DFT results

We ran r2SCANh on Ca$_8$BiIn$_{15}$O$_{32}$ (R$\bar{3}$m, no. 166) (spin polarization neglected) and found that its volume is 14.3 Å³ per atom.

We ran HSE on CsSn$_2$Br$_5$ (I4/mcm, no. 140) and found that its calculated least direct gap is 3.30 eV. Experimentally, CsSn2Br5 (I4/mcm) has an optical gap of 3.3 eV (powder, diffuse reflectance).

We ran r²SCAN on Ti$_2$TaInC$_2$ (P6$_3$/mmc, no. 194) and found that its magnetic moment is 0.00 μB per atom.

When the (11$\bar{3}$) surface plane of ScNi$_3$Si$_2$ (C2/m, no. 12) is calculated with the study of adsorption in HSE06+D4 (starting from r2SCAN's structures), the adsorption energy of H by HSE06+D4 is -0.87 eV, the adsorption energy of CH3 by HSE06+D4 is -0.10 eV and the adsorption energy of H less that of CH3 by HSE06+D4 is -0.77 eV.

We ran r2SCAN+rVV10 on Ag(C$_6$H$_6$)(ClO$_4$) (Cmcm, no. 63) and found that its volume is 9.8 Å³ per atom. As measured, it has a volume of 10.44 Å³/atom (158 K, diffraction).

When CaGeVO4 (Pnma) (element: O, face: (1 0 0)) is calculated with r2SCAN+U, the energy of a vacancy of O in a face is 4.07 eV.

When Ti$_2$NbC$_3$ (Pnma, no. 62) is calculated with r²SCAN, the volume is 10.5 Å³ per atom.

We ran HSE on Sc$_2$(SeO$_3$)$_3$ (P6$_3$/m, no. 176) and found that its calculated band gap is 5.71 eV.